Fe7Pb7F34 [C2/m]
functional: PBEsol0
remark: not the ground state
cell volume per atom: 14 A^3/atom
expt.: volume 14.24 Å³/atom (diffraction)

C6H6In2F2Se4 [P-1], at 1 GPa
functional: r2SCAN+D3(BJ)-ATM+SOC
cell volume per atom: 16 A^3/atom

W4Se5Te3 [Cm], +3.6% uniaxial strain along [010]
functional: DFT-LDA
average electron effective mass: 0.49 m_0

Mo3Pt5 [Cmmm]
functional: r2SCAN+D3(BJ)
formation energy from the elements: -0.2 eV per atom